Computed values

At the r2SCAN+rVV10 level, Br$_3$ITl$_4$ (#65) shows a calculated least direct gap of 2.10 eV and a calculated band gap with spin-orbit coupling of 1.81 eV.

According to r2SCAN+U, Li$_6$Ni$_2$O$_7$ (#2) has a field gradient Vzz (Ni) of 4.04 ×10²¹ V/m², a field gradient's asymmetry (Ni) of 0.75, a quadrupole coupling size (Ni) of 15.8 MHz and a highest NQR line (Ni) of 8.63 MHz.

At the r2SCAN shifted to the HSE06 gap level, TlIn2IO8 (Cmmm) shows a calculated onset above band gap of 1.04 eV, an onset of direct absorption at 10 per μm of 3.62 eV, a direct absorption at 589 nm of 0.010 per μm and an efficiency of an ideal solar cell 0.5 μm thick by direct absorption of 5.6 %.

According to r2SCAN meta-GGA, Ge$_4$La$_2$Rh$_3$Sn (#115) has an interband ε2 (0.5 eV) of 54, an interband ε2 (0.75 eV) of 37, an interband ε2 (1 eV) of 26, an interband ε2 (1.25 eV) of 23, an interband ε2 (1.5 eV) of 20 and an interband ε2 (2 eV) of 17.

At the r2SCAN meta-GGA level, AgSe$_2$Te (#139) shows a states at Fermi level with spin-orbit coupling of 0.57 per eV per atom.

At the r2SCAN meta-GGA level, CoSi$_3$Th (#107) shows an electrons per atom (filled shells, Th 6d) of 2.9, a band centre from the Fermi level (filled shells, Th 6d) of -3.97 eV, an electrons per atom (filled shells, Th 5f) of 0.7, a band centre from the Fermi level (filled shells, Th 5f) of -2.10 eV, an electrons per atom (filled shells, Co 3d) of 8.0 and a band centre from the Fermi level (filled shells, Co 3d) of -2.31 eV.

According to r2SCAN meta-GGA, RhRuO4 (Cmmm) has a mean Bader charge (Rh) of 1.62 e, a mean Bader charge (Ru) of 1.96 e and a mean Bader charge (O) of -0.90 e.

At the r2SCAN+U+rVV10 level, Cu$_2$I$_4$Mn (#111) shows an energy of formation of -0.43 eV/atom.

According to r2SCAN meta-GGA, Ga$_6$PdY$_2$ (#225) (remark: metallic, and in good metals electrons carry most of the heat) has a bulk over shear modulus of 2.24, a longitudinal sound speed of 4.59 km/s, a transverse sound speed of 2.43 km/s, a mean sound speed of 2.71 km/s, a Debye temperature of 305 K and a minimum lattice thermal conductivity of 0.75 W/(m K).

At the r2SCAN+rVV10 level, CaHf$_4$Se$_8$ (#166) shows a nearest neighbours (Hf–Se) of 2.65 Å and a nearest neighbours (Ca–Se) of 2.85 Å.

At the r2SCAN meta-GGA level, CuFeRh$_4$Se$_8$ (#216) shows a bulk modulus of 96 GPa.

According to r2SCAN + SOC, CdZnSe2 (P-4m2) has a r2SCAN gap with the coupling of 1.23 eV. When CdZnSe2 (alloy, F-43m) is measured, the band gap is 2.1 eV (experimental value quoted from Adachi's 2009 compilation).